| Crystal | Space group | System | Functional | Computed band gap E<sub>g</sub> [eV] | experiment |
|---|---|---|---|---|---|
| tetragonal Ca<sub>2</sub>Zn<sub>2</sub>OSe<sub>2</sub>F<sub>2</sub> | I4/mmm, #139 | - | sX-LDA | 3.5 | - |
| A15 Nb3Pt | Pm-3n | - | LDA (VWN) | 0.0 | band gap = 0 eV (A15, a metal, no gap) |
| hexagonal Ti<sub>2</sub>RhPtPb<sub>2</sub> | P-6m2, #187 | same cell size and shape as Ti<sub>2</sub>RhPtAl<sub>2</sub> | r2SCAN | 0.0 | - |
| rhombohedral Na<sub>4</sub>HgSb<sub>2</sub> | R-3m, #166 | - | DD-r2SCANH | 1.6 | - |
| hexagonal ordered MgTe<sub>0.25</sub>Se<sub>0.75</sub> | P6<sub>3</sub>mc, #186 | - | WC | 2.3 | - |
| marcasite iron ditelluride | Pnnm, #58 | 1.5 GPa | HSE06 | 1.1 | FeTe2 (Pnnm) at ambient pressure: band gap = 0.35 eV (electrical transport) |
| monoclinic Ti<sub>4</sub>SiO | P2/m, #10 | - | rev-vdW-DF2 | 0.0 | - |
| tetragonal Hf<sub>5</sub>Co | P4/mmm, #123 | - | HSE06 | 0.0 | - |
| triclinic Na<sub>2</sub>TlBiI<sub>4</sub>Br<sub>2</sub> | P1, #1 | - | vdW-DF-C09 | 2.4 | - |
| rhombohedral Be<sub>3</sub>CdZn<sub>3</sub>Te<sub>7</sub> | R3m, #160 | - | HISS | 2.6 | - |
| rhombohedral InAl<sub>4</sub>As<sub>4</sub>Bi | R3m, #160 | - | PBEsol | 0.0 | - |
| tetragonal ordered KMg<sub>0.5</sub>Zn<sub>0.5</sub>As | P-4m2, #115 | - | MS2 | 0.8 | - |
| orthorhombic ordered In<sub>0.25</sub>Al<sub>0.25</sub>Ga<sub>0.5</sub>As | Amm2, #38 | - | PBEsol | 0.3 | - |
| monoclinic CsH<sub>2</sub>N | Cm, #8 | - | HISS+SOC | 3.8 | - |
| monoclinic ordered In<sub>0.75</sub>Ga<sub>0.25</sub>Te<sub>0.25</sub>S<sub>0.75</sub> | Pm, #6 | (001) in-plane biaxial strain of +1% | PBEsol | 0.8 | - |
| massicot (lead(II) oxide) | - | - | DD-RSH-CAM | 3.4 | band gap = 2.67 eV (orthorhombic, 300 K, indirect) |
| rhombohedral zinc silicon nitride | R3m, #160 | ε<sub>biax</sub> = -1.5% in the (10-10) plane, all other strains zero | mTASK | 1.9 | - |
| monoclinic SrCaYAgSe<sub>4</sub> | P2/m, #10 | (001) in-plane biaxial strain of +1.6% | mTASK | 2.4 | - |
| YTaGe | P4/nmm | - | HISS+SOC | 0.0 | - |
| tetragonal Li<sub>2</sub>MgGeTe<sub>4</sub> | I-4, #82 | (001) in-plane biaxial strain of +1% | HSE06 | 1.9 | - |
| orthorhombic ZrZnInAl | Pmmm, #47 | - | HSE06 | 0.0 | - |
| orthorhombic TaCuAl | Imma, #74 | - | HSE06 | 0.0 | - |
| monoclinic Hg<sub>2</sub>Mg<sub>3</sub>ZnS<sub>4</sub>Se<sub>2</sub> | Pm, #6 | - | r2SCANh | 1.5 | - |
| orthorhombic ordered Zr<sub>0.5</sub>Ti<sub>0.5</sub>N | Pmmn, #59 | - | LDA (VWN) | 0.0 | - |